First-principles data

* Zn$_3$MgO$_4$ [Cm, #8]: SevenNet-l3i5 (machine-learned potential) atomic volume 12.4 Å3/atom
* WSe$_3$ [Pm$\bar{3}$m, #221]: GFN1-xTB (tight binding) atomic volume 29.5 Å3/atom
* NbTaC$_2$ [P$\bar{6}$m2, #187], +0.8% biaxial strain parallel to (0001): SevenNet-l3i5 (machine-learned potential) atomic volume 13.5 Å3/atom
* Zr$_2$LaNaO$_6$ [Amm2, #38]: MACE-MPA-0 (machine-learned potential) atomic volume 14.6 Å3/atom
* AlGa$_2$NAs$_2$ [Imm2, #44]: GGA-PBE atomic volume 18.9 Å3/atom
* LiC [Immm, #71]: GGA-PBEsol atomic volume 11.4 Å3/atom [experimental value: volume 11.99 Å³/atom (diffraction)]
* Si8C7Ge [Pm]: GGA-PBE atomic volume 11.6 Å3/atom
* WMoS2Se2 [P-6m2], -3% biaxial strain in the (0001) plane: PET-OMAD-S+D3(BJ) (machine-learned potential) atomic volume 16.8 Å3/atom
* Ge$_3$Si [Pmn2$_1$, #31], uniaxial [001] strain of +1.5%: MACE-MPA-0 (machine-learned potential) atomic volume 22.8 Å3/atom
* SrTi2SnO6 [P4/mmm], at 4.5 GPa: r²SCAN atomic volume 11.8 Å3/atom
* manganosite (MnO): GGA-PBE (remark: not the ground state) atomic volume 11.0 Å3/atom [experimental value: volume 10.98 Å³/atom (diffraction)]
* Cd$_3$MgS$_4$ [R3m, #160], uniaxial [0001] strain of +0.8%: GGA-PBEsol atomic volume 24.3 Å3/atom
* InB$_2$PAs$_2$ [P3m1, #156]: r²SCAN atomic volume 17.4 Å3/atom
* CO$_2$ [Ima2, #46], -2% biaxial strain parallel to (010): PBE+D3(BJ) atomic volume 9.1 Å3/atom [experimental value: unstrained CO2 (Pa-3): volume 14.82 Å³/atom (150 K, diffraction)]
* Co$_{10}$TiCa [P6/mmm, #191], -4.5% biaxial strain parallel to (0001): PET-OMat-S (machine-learned potential) atomic volume 12.3 Å3/atom
* hcp Hf [P6$_3$/mmc, #194]: PET-OMAD-S (machine-learned potential) atomic volume 21.7 Å3/atom [experimental value: volume 22.35 Å³/atom (diffraction)]